{"formula": "AgInAu2Sn2", "sg": "R3m", "xc": "HSE06 hybrid DFT", "formation enthalpy [eV atom⁻¹]": -0.1}
{"formula": "Pb5Si3", "sg": "P-43m", "xc": "PET-OMat-S (machine-learned potential)", "remark": "without LO-TO splitting", "highest optical phonon frequency at Γ [cm^-1]": 266}
{"formula": "B4 zinc oxide", "case": "-2.25% biaxial strain parallel to (10-10)", "xc": "PET-MAD-S 1.6 (machine-learned potential)", "lattice thermal conductivity (κ_xx + κ_yy + κ_zz)/3 at 300 K [W/m·K]": 50.41, "κ_L perpendicular to c at 300 K [W/m·K]": 47.07, "κ_L along the c axis at 300 K [W/m·K]": 57.08, "mean κ_lat of the monoisotopic crystal at T = 300 K [W/m·K]": 56.91, "measured": "unstrained ZnO (P63mc): thermal conductivity 55 W/(m K) (along c, 295 K, time-domain thermoreflectance); unstrained ZnO (wurtzite, P63mc): thermal conductivity 60 W/(m K) (300 K), thermal conductivity 60 W/(m K) (in the basal plane)"}
{"formula": "In2Al2NP3", "sg": "Amm2", "case": "-4.5% biaxial strain in the (001) plane, other dimensions held", "xc": "r2SCAN meta-GGA", "nearest-neighbor distance averaged over all atoms [Å]": 2.156, "shortest center-to-vertex distance in the Al coordination polyhedron [Å]": 1.899, "maximum first-shell bond length around aluminum [Å]": 1.899}